1. Sc₂GaP (#63), (001) biaxial strain, ε = -1%: r²SCAN lattice parameter a 3.819 Å, unit-cell parameter b 20.82 Å, cell parameter along the c axis 3.866 Å, calculated density 4.117 g/cm^3, average distance from each atom to its closest neighbor 2.538 Å, minimum first-shell coordination distance d_min of Ga 2.530 Å
2. In₂GaBSb₄ (#25): r²SCAN lattice parameter a 4.290 Å, unit-cell parameter b 8.604 Å, cell parameter along the c axis 6.255 Å, calculated density 5.734 g/cm^3, average distance from each atom to its closest neighbor 2.535 Å, average distance from Sb to the nearest atom 2.439 Å
3. MgZrTeO6 (P312), +2% biaxial strain in the (11-20) plane: HSE lattice parameter a 5.319 Å, cell parameter along the c axis 4.624 Å, calculated density 5.061 g/cm^3, average distance from each atom to its closest neighbor 1.971 Å, minimum first-shell coordination distance d_min of Mg 2.180 Å, distance from Mg to its farthest first-shell neighbor 2.338 Å
4. LiMgVO₄ (#63): r²SCAN lattice parameter a 5.621 Å, unit-cell parameter b 8.558 Å, cell parameter along the c axis 6.217 Å, calculated density 3.247 g/cm^3, average distance from each atom to its closest neighbor 1.792 Å; vs experiment: a = 5.628, b = 8.612, c = 6.238 Å (293 K, diffraction, on the paper's own axes)